Computed values

Tl₃SeO₄F (space group I4/mcm, no. 140) (uniaxial [001] strain of -1.2%) was studied in PBEsol, where its V/N equals 18.3 Å³ per atom.

Within PBEsol+D3(BJ), SrNa₂Se₂ (space group P3̄m1, no. 164) (under biaxial strain of -1% in the (112̄0) plane) is found to have a V/N of 25.6 Å³ per atom.

Bi₄Zr₅ (space group P6₃/mcm, no. 193) was studied in rSCAN, where its theoretical energy band gap equals 0.00 eV.

Within PBEsol, InSc₃B₂N₆ (space group Amm2, no. 38) is found to have an E_f of -0.68 eV/atom.

In experiments on PtRb2Cl6 (Fm-3m), the volume is 26.81 Å³/atom (diffraction). Within r2SCAN, vacancy-ordered double perovskite PtRb₂Cl₆ is found to have a V/N of 27.7 Å³ per atom.

HfTi3C2Se2 (space group P3m1) was studied in PET-OMat-S (machine-learned potential), where its shear modulus (VRH average) equals 111.8 GPa, its E_VRH equals 270.2 GPa, its elastic stiffness constant C11 equals 292.9 GPa, its elastic stiffness constant C12 equals 74.41 GPa, its elastic stiffness constant C13 equals 91.93 GPa and its elastic stiffness constant C33 equals 290.4 GPa.

Within LDA, CH7N3O3 (space group P21/c) is found to have a theoretical energy band gap of 3.37 eV.

chalcopyrite SnZnP₂ (space group I4̄2d, no. 122) was studied in MGGAC, where its median of the optical transition energies equals 4.972 eV.